Calculated properties

formula	space group	system	method	result	experimental value
α-ThSi2-type LaSi2	I4_1/amd	-	PET-OMat-S (machine-learned potential)	volume 21.7 Å³/atom	-
trigonal Mg4AsBr3Cl2	P31m	neutral Cl-on-Br antisite defect, supercell size: 30 atoms	HSE06@PBE	theoretical widest gap near the Fermi level 3.015 eV; theoretical gap between filled and empty levels 3.015 eV	-
rhombohedral ReSTe	R3m	nanosheet, 4 layers thick	PBEsol	theoretical band gap 0.00 eV	-
trigonal MgGeN2	P3m1	(11-20) surface plane, slab thickness = 9.6 Å	SCAN	theoretical smallest direct gap 1.043 eV	MgGeN2 (Pna21): band gap = 4.28 eV (film, optical transmittance)